Ta$_{3}$Al$_{2}$C (P4$_{1}$32, No. 213), oxygen-on-carbon substitution (OC), 1/4 substitution; hybrid DFT (HSE06); computed electronic gap between occupied and empty levels: 0.000 eV
Ge2SSe, neutral Ge-on-Se antisite in a sheet, 32-atom cell; DFT (r2SCAN) (remark: doubtful); work function φ: 4.43 eV
WMoAl$_{2}$N$_{4}$ (P3m1, No. 156), carbon-on-nitrogen substitution (CN) (next to 4 Al), 1/16 substitution; DFT (r2SCAN); ΔE$_{sub}$: 4.27 eV
1T-platinum diselenide, lutetium-on-platinum substitution (LuPt), 1/9 substitution; DFT (LDA); electronic density of states near the Fermi level (within about 0.4 eV): 0.260 states/eV per atom
Ti10B5CSi4 (Pm); rMS-RPBEl; electronic density of states near the Fermi level (within about 0.4 eV): 0.456 states/eV per atom
vanadium diselenide (P$\bar{6}$m2, No. 187), 2D sheet, 2-layer slab; SCAN+rVV10; electron affinity: 5.28 eV
SrBiVO$_{5}$ (P$\bar{1}$, No. 2), chlorine-on-oxygen substitution (Cl$_\text{O}$) (site 3 of 5), 1/20 substitution; DFT (r2SCAN); M$_{tot}$ per cell: 1 Bohr magnetons; largest on-site spin moment: 0.161 Bohr magnetons
Mg$_{2}$ZnBN$_{3}$ (P6$_{3}$/mmc, No. 194), aluminum-on-zinc substitution (AlZn), 1/6 substitution; optB88-vdW; computed widest DOS gap near the Fermi level E$_{F}$: 0.625 eV; computed electronic gap between occupied and empty levels: 0.000 eV
Ba$_{2}$SrAl$_{2}$SnO$_{9}$ (P$\bar{3}$m1, No. 164); DFT (PBEsol); electronic density of states near the Fermi level (within about 0.4 eV): 0.708 states/eV per atom; enthalpy of mixing ΔH$_{mix}$ from the P$\bar{3}$m1 end members Sr$_{3}$Al$_{2}$SnO$_{9}$ and Ba$_{3}$Al$_{2}$SnO$_{9}$: 1.218 meV atom⁻¹
germanium oxide (Ima2, No. 46), tin-on-germanium substitution (SnGe), dopant: Sn, 25%; vdW-DF3-opt1; computed widest DOS gap near the Fermi level E$_{F}$: 3.064 eV; computed electronic gap between occupied and empty levels: 3.064 eV; vs experimental value: undoped GeO2 (rutile, P42/mnm): band gap 4.68 eV (10 K, optical absorption)
ScPt$_{5}$Sb (P4/mmm, No. 123); DFT (PBEsol) (remark: doubtful: the average over energy may be far from the value at the Fermi level itself, and can even change the other way); electronic density of states near the Fermi level (within about 0.4 eV): 0.251 states/eV per atom
In3Al2P5 (C2/m), (110) surface, 14.1 Å film; SOGGA; electronic density of states near the Fermi level (within about 0.2 eV): 0.380 states/eV per atom